Calculated properties

| Compound | Symmetry | System | Functional | Remark | Result | measured |
|---|---|---|---|---|---|---|
| trigonal Sn3Se2Te | P-3m1, #164 | +0.75% biaxial strain in the (0001) plane | DFT-PBEsol | - | energy relative to the unstrained cell 0.586 meV/atom; mean in-plane stress, positive in tension 0.534 GPa | - |
| orthorhombic PtMo3Te8 | Pmm2, #25 | - | DFT (LDA) | - | density of states within about 0.4 eV of the Fermi level 0.391 states/eV per atom | - |
| triclinic ordered NbAs0.75P0.25 | P1, #1 | P1 order with 50% unlike pairs | r2SCAN+D3(BJ)-ATM | doubtful: it includes the strain energy of another functional's geometry | energy relative to the Cm order 5.135 meV/atom | - |
| LaMnFeGe2 | I-4m2 | - | DFT-PBE | - | formation energy -0.47 eV/atom | - |
| GaBNAs | P-6m2 | +1% uniaxial strain along [11-20] | DFT (LDA) | - | volume 15.6 Å³/atom | - |
| orthorhombic Sr2PbTiO6 | Amm2, #38 | - | DFT (r2SCAN) | doubtful: it includes the strain energy of another functional's geometry | formation energy -2.64 eV/atom | - |
| monoclinic LaScHf2O7 | C2/c, #15 | C2 order with 33% unlike pairs | SevenNet-0 (machine-learned potential) | - | shear modulus (Hill average) 25.65 GPa; Young's modulus (Hill average) 71.17 GPa; highest zone-centre vibration of the computed cell 835.2 cm⁻¹; energy relative to the C2 order with 100% unlike pairs 30.83 meV/atom; Poisson's ratio (Hill average) 0.387; longitudinal speed of sound in a polycrystal 4.843 km/s | - |
| tetragonal ReMoO6 | P42_12, #90 | - | DFT-PBEsol | - | volume 13.5 Å³/atom | - |
| LiAlCo4Se8 | F-43m | - | PET-OMat-S (machine-learned potential) | - | longitudinal speed of sound in a polycrystal 4.351 km/s; transverse speed of sound in a polycrystal 2.162 km/s; elastic Debye temperature 270.7 K | - |
| rhombohedral yttrium orthoaluminate (YAlO3) | R-3c, #167 | +2.25% shear strain between [0001] and [1-100] | DFT-PBEsol | - | static dielectric constant 56.4 | unstrained YAlO3 (Pnma): static permittivity = 16 (298 K) |
| orthorhombic vanadium diselenide (VSe2) | Imma, #74 | - | DFT-PBEsol | - | density 3.457 g/cm³; mean distance to the nearest neighbour 2.329 Å; lattice constant a 4.807 Å; lattice constant b 7.486 Å; lattice constant c 11.16 Å; mean distance from the Se site to its first shell of neighbours 2.384 Å | - |
| orthorhombic Ga2Al2N3P | Pmm2, #25 | - | DFT (LDA) | - | density of states within about 0.2 eV of the Fermi level 0.049 states/eV per atom; shear modulus (Hill average) 80.94 GPa; Young's modulus (Hill average) 208.3 GPa | - |
| monoclinic VPtTe4 | P2/m, #10 | - | PBE+D3(BJ) | - | net magnetic moment 0.27 μB/atom | - |
| Al2AsSb | R3m | - | WC | - | lowest optical phonon at the zone centre (negative if imaginary) 58.31 cm⁻¹ | - |
| Be3TlPBi2 | P-6m2 | - | PET-MAD-S 1.6 (machine-learned potential) | - | formation energy 0.13 eV/atom | - |
| layered hexagonal aluminum nitride | P6_3/mmc, #194 | - | r2SCAN+D4 | - | volume 9.6 Å³/atom | AlN (P63mc): volume = 10.43 Å³/atom (diffraction) |
| rhombohedral bismuth | - | -1.5% biaxial strain in the (0001) plane | vdW-DF | without LO-TO splitting | highest zone-center phonon frequency 117 cm-1 | unstrained Bi (rhombohedral, R-3m): highest zone-centre phonon = 90 cm⁻¹ (single crystal, 300 K, Raman scattering) |
| hexagonal Mo4AlC3 | P6_3/mmc, #194 | - | PET-OMat-S (machine-learned potential) | - | bulk modulus 213 GPa | - |
| tetragonal MnFeNi2 | P4/mmm, #123 | - | WC | - | density of states within about 0.2 eV of the Fermi level 1.258 states/eV per atom; mean Fermi velocity 2.589 10⁵ m/s; spin polarisation near the Fermi level 20.16 %; largest spin moment on one atom 2.601 μB | - |
| rhombohedral Bi2RuFeO6 | R3, #146 | -1.6% uniaxial strain along [0001] | DFT (r2SCAN) | - | net magnetic moment 0.60 μB/atom | - |
| Al4NP3 | R3m | - | GFN1-xTB (tight binding) | - | lowest optical phonon at the zone centre (negative if imaginary) 71.21 cm⁻¹ | - |
| trigonal Ti2CN | P3m1, #156 | -1.2% uniaxial strain along [0001] | GFN1-xTB (tight binding) | - | volume 9.5 Å³/atom | - |
| orthorhombic SiGe2 | Pnnm, #58 | - | DFT-PBE | without LO-TO splitting | highest zone-center phonon frequency 302 cm-1 | - |
| Mo4N3 | I4/mmm | at 4 GPa | DFT-PBEsol | - | volume 10.6 Å³/atom | - |
| TaW2Re | F-43m | - | DFT (r2SCAN) | - | mean Fermi velocity 4.963 10⁵ m/s | - |
| ZrRu2 | P63/mmc | - | SCAN | - | volume 16.2 Å³/atom | volume = 16.23 Å³/atom (diffraction) |
| orthorhombic ordered Zr0.5Ti0.5Si | Pmn2_1, #31 | -1.2% biaxial strain in the (001) plane | DFT-PBE | - | lattice constant a 3.684 Å; lattice constant b 6.689 Å; lattice constant c 5.215 Å; density 5.047 g/cm³; mean distance to the nearest neighbour 2.531 Å; shortest distance from Si to its first shell of neighbours 2.428 Å | - |
| orthorhombic Ga4NAs3 | Cmmm, #65 | at 4 GPa | DFT (LDA) | - | volume 15.7 Å³/atom | - |
| monoclinic Zn3MoN4 | P2_1, #4 | - | WC | - | volume 12.4 Å³/atom | Zn3MoN4 (Pmn21): volume = 12.33 Å³/atom (295 K, diffraction) |
| trigonal bismuth triiodide (BiI3) | P-3, #147 | +1.2% biaxial strain in the (0001) plane | PET-OMAD-S+D3(BJ) (machine-learned potential) | - | volume 41.2 Å³/atom | unstrained BiI3 (P-3): volume = 41.94 Å³/atom (diffraction) |
| orthorhombic tantalum pentoxide (Ta2O5) | Cmmm, #65 | - | DFT-PBE | doubtful | mean electron effective mass 0.42 m_e | - |
| hexagonal ScAl3C3 | P6_3/mmc, #194 | +1% uniaxial strain along [0001] | DFT-PBEsol | - | lattice constant a 3.340 Å; lattice constant c 16.81 Å; density 3.312 g/cm³; mean distance to the nearest neighbour 2.065 Å; shortest distance from C to its first shell of neighbours 1.928 Å; longest distance from C to its first shell of neighbours 2.059 Å | unstrained ScAl3C3 (P63/mmc): a = 3.355, c = 16.776 Å |